DFT results

As measured, AgBr (Fm-3m) has a bulk modulus of 37.77 GPa (isothermal).
Task: estimate the r²SCAN result for wurtzite AgBr.
Answer: bulk elastic modulus 32 GPa

Task: estimate the r2SCAN+rVV10 result for the (1 1 6) surface of Th2SbON (I-4m2, #119).
Answer: ionization energy 3.46 eV

Task: estimate the r2SCAN+U result for GaFe3O6 (Pna2_1, #33).
Answer: mean atomic volume 10.6 Å³ per atom

Task: estimate the r²SCAN result for Hf2PdO5 (P-1, #2).
Answer: calculated minimum direct band gap 0.39 eV